DFT results

Formula, Symmetry, observed, Theory, G-modulus [GPa], Young's modulus (Y) [GPa], Poisson ratio, ρ_calc [g/cm3], Bulk modulus (K) [GPa], Universal anisotropy index A^U
BiRh4Sn3, Pm, -, r²SCAN, 48.1, 128, 0.33, 10.6, 121, 1.8
Si4Ti5, Pnma, "Si4Ti5 (P41212): Young's modulus 241 GPa (polycrystal, nanoindentation at 50 mN); Si4Ti5 (tetragonal, P41212): density 4.25 g/cm³", r²SCAN, 101, 248, 0.22, 4.30, 150, 0.08
Sc2Sb, P4/nmm, -, r²SCAN, 46.9, 117, 0.25, 5.04, 76.4, 0.31
BaBiO3, C2/m, BaBiO3 (orthorhombic): density 7.88 g/cm³, r²SCAN, 44.9, 110, 0.23, 7.72, 61.6, 0.59
SrMg4Al, Pmma, -, r²SCAN, 24.4, 59.0, 0.21, 2.22, 33.5, 0.82
AgF4Pb, I4/mcm, -, r²SCAN, 20.2, 55.1, 0.36, 6.83, 66.1, 0.14
ZrCoH3, Cmcm, density 6.5 g/cm³, r²SCAN, 83.6, 211, 0.26, 6.37, 148, 0.13
LaMg2Sb2, P-3m1, -, r2SCAN+rVV10, 28.3, 72.4, 0.28, 4.98, 54.5, 0.61
Ir7Si, Fm-3m, -, r²SCAN, 208, 521, 0.25, 20.4, 353, 0.21
Pr2Ni7, R-3m, -, r²SCAN, 53.0, 141, 0.33, 8.76, 136, 0.17
Ba3MoO9Sn2, C2/m, -, r2SCAN+U, 96.6, 242, 0.25, 7.04, 163, 0.06
Au4CuPd2, C2/m, -, r²SCAN, 35.5, 99.4, 0.40, 15.8, 164, 1.3
Ag2BaMg4, P42/mnm, -, r²SCAN, 17.1, 45.0, 0.31, 4.29, 40.0, 1.5
B4CaMn, Cmmm, -, r²SCAN, 181, 399, 0.10, 3.96, 166, 0.10
CdTiO3, Pna21, "CdTiO3 (perovskite type, Pnma): density 6.33 g/cm³ (X-ray cell volume); CdTiO3 (perovskite, Pnma): shear modulus 98 GPa (isotropic aggregate), bulk modulus 212 GPa (isotropic aggregate)", r²SCAN, 80.6, 209, 0.29, 6.27, 166, 0.16
ScZrN, P-6m2, -, r²SCAN, 67.7, 172, 0.27, 5.22, 123, 1.7
AsGeS, Pnna, -, r2SCAN+rVV10, 18.1, 44.8, 0.24, 4.12, 22.5, 3.1
BaCa(CO3)2, P21/m, "density 3.72 g/cm³ (barytocalcite, X-ray density, X-ray cell), bulk modulus 57 GPa (barytocalcite, monoclinic, single crystal, 300 K, high-pressure single-crystal and powder XRD)", r²SCAN, 29.8, 77.2, 0.30, 3.70, 60.5, 1.3
AgPd3Sr2Zn4, P-4m2, -, r²SCAN, 18.2, 50.6, 0.39, 7.13, 74.6, 1.6
Ca2Au2Al6Si3, I4mm, -, r²SCAN, 35.7, 94.3, 0.32, 4.87, 86.4, 0.23
CrO6TiY2, P21/c, -, r2SCAN+U, 89.4, 233, 0.31, 5.50, 199, 0.12
AlV3, P4/mmm, -, r²SCAN, 87.9, 218, 0.24, 5.27, 138, 0.16
Sc2O2Se, P63/mmc, -, r²SCAN, 71.7, 183, 0.28, 4.66, 138, 0.10
PdPt5Sc6, Cmmm, -, r²SCAN, 43.2, 118, 0.36, 10.5, 144, 0.28